Computed values

Si8Ge3Sn5 (space group P1) | r²SCAN+rVV10+SOC | computed widest band gap in the vicinity of the Fermi level 0.235 eV | computed energy gap between occupied and unoccupied states 0.235 eV
indium vanadate-V | DD-r²SCANH | computed widest band gap in the vicinity of the Fermi level 3.144 eV | computed energy gap between occupied and unoccupied states 3.144 eV
Ag2MnF6 (space group C2/m), Hg substituting for Ag, 1 in 6 | DFT-HSE06 (remark: doubtful) | computed widest band gap in the vicinity of the Fermi level 2.376 eV
TiS3 (titanium trisulfide), neutral titanium-on-sulfur antisite (TiS) (4-fold site) in a sheet, periodic cell with 32 atoms | DFT-HSE06 | computed widest band gap in the vicinity of the Fermi level 0.782 eV | computed energy gap between occupied and unoccupied states 0.782 eV | total spin moment ms of the cell 2 μB | largest single-site spin moment (m_max) 0.734 μB
N5S5Cl (space group C2/c), iodine substitutional on chlorine (ICl), 1 out of 4 | HSE06+D3(BJ) | computed widest band gap in the vicinity of the Fermi level 1.691 eV | computed energy gap between occupied and unoccupied states 1.691 eV
fergusonite LaNbO4 (space group C2/c), Ni substituting for Nb, 1 in 4 | BEEF-vdW | computed widest band gap in the vicinity of the Fermi level 2.226 eV | computed energy gap between occupied and unoccupied states 0.215 eV [experimental value: undoped LaNbO4 (monoclinic fergusonite, C2/c): band gap 4.35 eV (powder, UV-vis diffuse reflectance)]
Cu2ZnSiSSe3 (space group P1), neutral vacancy on the selenium sublattice (VSe) (site 1 of 2), periodic cell with 40 atoms | B3PW91 (remark: doubtful) | computed widest band gap in the vicinity of the Fermi level 1.435 eV
ordered ZnSe0.75Te0.25 (space group I-42m), neutral tellurium interstitial (Te_{i}), periodic cell with 32 atoms | DD-r²SCANH | computed widest band gap in the vicinity of the Fermi level 2.031 eV | computed energy gap between occupied and unoccupied states 2.031 eV
CsScHgF6 (space group P312), oxygen substitutional on fluorine (OF), 5.56% O doping | DFT-HSE06 | computed widest band gap in the vicinity of the Fermi level 3.196 eV | computed energy gap between occupied and unoccupied states 3.196 eV | total spin moment ms of the cell 1 μB | largest single-site spin moment (m_max) 0.891 μB
VNbO4 (space group C2/c), neutral vacancy on the vanadium sublattice (v_{V}), periodic cell with 24 atoms | DFT-HSE06 | computed widest band gap in the vicinity of the Fermi level 2.474 eV | computed energy gap between occupied and unoccupied states 2.474 eV | total spin moment ms of the cell 3 μB | largest single-site spin moment (m_max) 0.848 μB
double perovskite Sr2AlTaO6 (space group Fm-3m) | DFT-HSE06 | computed widest band gap in the vicinity of the Fermi level 5.273 eV | computed energy gap between occupied and unoccupied states 5.273 eV
BaNiO3 (space group P63mc), Ir substituting for Ni, 1 in 6 | DFT-HSE06 (remark: doubtful) | computed widest band gap in the vicinity of the Fermi level 1.839 eV
Pb6SnSe4Te3 (space group Cm), neutral tellurium-on-selenium antisite (TeSe) (site 2 of 4), periodic cell with 42 atoms | WC | computed widest band gap in the vicinity of the Fermi level 0.258 eV | computed energy gap between occupied and unoccupied states 0.258 eV
RbNiBr3 (rubidium nickel tribromide) (space group P6_3/mmc), neutral fluorine interstitial defect (F_{i}), periodic cell with 30 atoms | DD-PBE0 (remark: not the ground state; doubtful: the run may have ended in a false, metastable or unconverged electronic or spin state) | computed widest band gap in the vicinity of the Fermi level 2.059 eV | largest single-site spin moment (m_max) 1.576 μB
Sc3PdAg3O8 (space group C2/m), Cu substituting for Ag (site 2 of 2), 1 in 6 | DFT-HSE06 | computed widest band gap in the vicinity of the Fermi level 2.031 eV | computed energy gap between occupied and unoccupied states 2.031 eV
LiAgAl2Se4 (space group I-4), Pb substituting for Al (site 2 of 2), 1 in 8 | LAK (remark: doubtful: a missing or small moment may come from starting with too little spin, or none) | computed widest band gap in the vicinity of the Fermi level 1.893 eV | computed energy gap between occupied and unoccupied states 0.000 eV